Computed values

According to PBEsol, MgInF6 in Fm-3m, cubic has a computed energy band gap of 0.0 eV.

At the evGW@r2SCAN level, ordered CdS0.5Se0.5 in P-4m2, tetragonal (under biaxial strain of +4.5% in the (110) plane) shows a computed energy band gap of 1.6 eV.

According to PBEsol, Mg3Pb4S7 in R-3m (+2.25% uniaxial strain along [0001]) has a volume per atom of 22 A^3/atom.

At the PBEsol level, Cs2Rb2HFBr2 in P2/m (remark: doubtful: the cell and its end members may not have kept one structure) shows an enthalpy of mixing ΔH_mix from the P2/m end members Rb4HFBr2 and Cs4HFBr2 of 11.81 meV/atom.

According to EAM (force field), TiMo7 in P4/mmm (remark: without LO-TO splitting) has an ω_max(Γ) of 301 cm-1.

At the HSE06 level, Ga4AlP4As in Imm2, orthorhombic (+1.6% biaxial strain parallel to (010), zero out-of-plane strain) shows a computed Eg^dir of 2.099 eV.

According to PBEsol, BAl3P3As in Pmm2 has a volume per atom of 19 A^3/atom.

According to r2SCAN, Nb2CuCS2 in P3m1, trigonal (under biaxial strain of -0.5% in the (11-20) plane) has a relative change in the (11-20) interplanar spacing of 0.394 %.

At the r2SCAN level, AgZn2AlTe4 in I-42m, tetragonal (at a pressure of 1.5 GPa) (remark: without LO-TO splitting) shows an ω_max(Γ) of 323 cm-1.

At the LDA level, rhombohedral elemental bismuth (under biaxial strain of +0.8% in the (11-20) plane) shows a volume per atom of 34 A^3/atom. Experiment gives unstrained Bi (R-3m) a volume of 34.99 Å³/atom (4 K, diffraction).

According to LDA, Na2PdC2 in P-3m1, trigonal (uniaxially strained by -3.6% along [0001], zero transverse strain) has a strain energy Es of 32.09 meV/atom and a uniaxial tensile stress (negative in compression) of -17.91 GPa.

At the BEEF-vdW level, BaCa3P4As4 in Cm shows an enthalpy of mixing ΔH_mix from the P21/m end members BaPAs and CaPAs of 28.14 meV/atom.